Computed values

When Sc2TiN3 in #139 is calculated with DFT-r2SCAN, the formation enthalpy is -2.08 eV atom⁻¹.
When Sr(OH)I in #62 is calculated with DFT-r2SCAN, the formation enthalpy is -2.04 eV atom⁻¹.
We ran DFT-r2SCAN on TiTaMo in #129 and found that its formation enthalpy is -0.10 eV atom⁻¹.
When MnGe2 in #140 is calculated with DFT-r2SCAN, the formation enthalpy is 0.07 eV atom⁻¹.
When Sc2SnTe4 in #12 is calculated with DFT-HSE06, the formation enthalpy is -1.08 eV atom⁻¹.
When Zn3Sb2 in #12 is calculated with DFT-r2SCAN, the formation enthalpy is -0.06 eV atom⁻¹. Measurements on Zn3Sb2 (phase not stated) find a formation enthalpy of -30.5 kJ/mol, or -0.0632 eV/atom (298 K).
When TbCuAsH in #129 is calculated with DFT-r2SCAN, the formation enthalpy is -0.88 eV atom⁻¹.
When LaBiS3 in #11 is calculated with r2SCAN+rVV10, the formation enthalpy is -1.46 eV atom⁻¹.
When CsAu2In2 in #139 is calculated with DFT-r2SCAN, the formation enthalpy is -0.27 eV atom⁻¹.
When AgInGeSe4 in #82 is calculated with r2SCAN+rVV10, the formation enthalpy is -0.43 eV atom⁻¹.
When Hf2Pd3Zn in #99 is calculated with DFT-r2SCAN, the formation enthalpy is -0.73 eV atom⁻¹.
When B2 ScIr in Pm-3m is calculated with DFT-r2SCAN, the formation enthalpy is -1.12 eV atom⁻¹. Measurements on it find a formation enthalpy of -180 kJ/mol, or -0.93 eV per atom (give or take 0.031, by direct synthesis calorimetry).